* A15 Nb3Pt [Pm-3n]: r²SCAN+rVV10 volume 17.4 Å³ per atom [expt.: volume = 17.16 Å³/atom (diffraction)]
* AuCuAl2O4 [P-6m2]: DFT (r2SCAN) hole mass (harmonic mean over directions) 0.477 m_e
* B4Nb [P6_3/mmc, no. 194]: TM calculated band gap 0.00 eV
* LaO6PbSb [P312, no. 149]: DD-RSH-CAM calculated smallest direct gap 5.090 eV
* MgSm3Y2 [P4/mmm]: SevenNet-l3i5 (machine-learned potential) elastic constant C44 20.10 GPa, Poisson's ratio (Hill average) 0.351, longitudinal speed of sound in a polycrystal 3.195 km/s, transverse speed of sound in a polycrystal 1.530 km/s, elastic Debye temperature 162.2 K
* Co2FeGa [Fm-3m, no. 225], +0.8% biaxial strain in the (001) plane: HSE03 volume 12.1 Å³ per atom [expt.: unstrained Co2FeGa (Fm-3m): volume = 11.80 Å³/atom (diffraction)]
* GaNTi2 [R-3m, no. 166], at 10 GPa: TM density of states within about 0.2 eV of the Fermi level 0.365 states/eV per atom, mean Fermi velocity 3.795 10⁵ m/s
* AlOSc2Ti [P4/mmm, no. 123]: hybrid DFT (HSE06) volume 15.7 Å³ per atom